| crystal | symmetry | case | method | remark | result | experimental value |
|---|---|---|---|---|---|---|
| CsCl-type LiAg | Pm-3m | -1% biaxial strain in the (110) plane | r²SCAN | without LO-TO splitting | highest Γ-point phonon frequency 340 cm-1 | - |
| tetragonal Ta3NbC4 | P4/mmm, tetragonal | - | PET-OMAD-S (machine-learned potential) | - | formation energy -0.68 eV/atom | - |
| layered LiRhO2 | - | (0001) in-plane biaxial strain of -1% | GGA-PBEsol | - | strain perpendicular to the (0001) plane 0.960 % | - |
| Ta2WN3 | P-62m | - | r²SCAN | - | elastic stiffness c33 641.9 GPa; elastic stiffness c44 162.6 GPa; direction-averaged ω_p 4.422 eV; basal-plane Drude plasma energy ħω_p 3.856 eV; bare c-axis plasma frequency ω_p,c 5.378 eV; product of resistivity and electron mean free path, averaged over directions 12.53 10⁻¹⁶ Ω m² | - |
| AlSb | F-43m | - | WC | - | mean atomic volume 29.5 Å³/atom | volume 28.86 Å³/atom (diffraction) |
| tetragonal Ta2RuAl5 | P4/mmm, tetragonal | - | MACE-MPA-0 (machine-learned potential) | - | mean atomic volume 15.6 Å³/atom | - |
| trigonal Mg3As2 (magnesium arsenide) | P-3m1, trigonal | same cell size and shape as Mg3Sb2 | GGA-PBEsol | - | nearest-neighbor distance averaged over all atoms 2.837 Å; average As-site bond length (7 nearest neighbors) 2.944 Å | - |
| hexagonal zinc(II) sulfide | - | (0001) in-plane biaxial strain of +2% | GGA-PBEsol | - | cell length a 3.856 Å; unit cell dimension c 6.131 Å; mass density 4.098 g/cm^3; nearest-neighbor distance averaged over all atoms 2.330 Å; minimum distance from S to its nearest neighbors 2.330 Å; longest S–neighbour distance in the first coordination sphere 2.345 Å | unstrained ZnS (wurtzite 2H, P63mc): a = 3.82, c = 6.26 Å (synthetic), density 4.09 g/cm³ (X-ray density) |